compound; space group; case; experiment; functional; V/N [Å^3/atom]
Bi3 Cd4 Rb1; P4/mmm, No. 123; -; -; DFT (r2SCAN); 33
Bi1 Ti2 V1 Zr4; Amm2, No. 38; -; -; HSE12s; 21
Ca1 Pb1 S1 Se1; P4mm, No. 99; -; -; DFT (PBEsol); 26
sodium iron trifluoride; Cmcm, No. 63; ε_[010] = +2%, uniaxial; unstrained NaFeF3 (Cmcm): volume 11.95 Å³/atom (300 K, diffraction); DFT (LDA); 11
Al2 Mo3; P4/mbm, No. 127; external pressure of 10 GPa; -; MS-PBEl; 15
rock-salt potassium hydride; -; -; volume 23.15 Å³/atom (diffraction); AM05; 23
CuInF4; P-43m; at 4 GPa; -; DFT (PBEsol); 16
Co9 Cu5; Amm2, No. 38; +1.2% biaxial strain parallel to (001); -; DFT (PBEsol); 11
MgZn4O5; Immm; -; -; rigid-ion Morse (force field); 9
B2 In3 N7 Sc2; I4mm, No. 107; -; -; DFT (PBEsol); 11
Ge2 Rh1; Fm-3m, No. 225; -; -; hybrid DFT (HSE06); 17
Be2 Cd3 S1 Se4; Imm2, No. 44; -; -; DFT (PBEsol); 22